Calculated properties

In the lab, Si (Fd-3m) shows a volume of 20.02 Å³/atom (300 K, diffraction).
Task: estimate the r²SCAN+SOC result for Si (Cmcm, #63).
Answer: average volume per atom 15.0 Å^3/atom

Q: What does PET-OMAD-S+D3(BJ) (machine-learned potential) give for TeSe2 (C2, #5) (-1.5% (010) biaxial strain) (remark: doubtful: it relaxed to a cell whose proportions differ from the given one's by over 8%)?
A: The average volume per atom is 23.9 Å^3/atom.

Task: estimate the r²SCAN+D3(BJ) result for Hf2ZrSe2Te4 (P3m1) (+0.8% uniaxial strain along [11-20]).
Answer: average volume per atom 29.2 Å^3/atom

Task: estimate the MACE-MPA-0 (machine-learned potential) result for Li2PbGeS3Se (Cm, #8).
Answer: average volume per atom 22.3 Å^3/atom

Task: estimate the DFT-LDA result for Co2AlGe2 (P-3m1, #164) (-1% (0001) biaxial strain).
Answer: average volume per atom 12.8 Å^3/atom

Q: What does PET-OMAD-S (machine-learned potential) give for Al2NP (Pmc2_1, #26) (external pressure of 12 GPa)?
A: The average volume per atom is 13.6 Å^3/atom.

Task: estimate the GGA-PBEsol result for CaCuAs (P4/nmm).
Answer: average volume per atom 18.8 Å^3/atom

Q: What does r²SCAN give for CuAuSn (I4/mmm, #139) (+4.5% uniaxial deformation along [110])?
A: The average volume per atom is 18.4 Å^3/atom.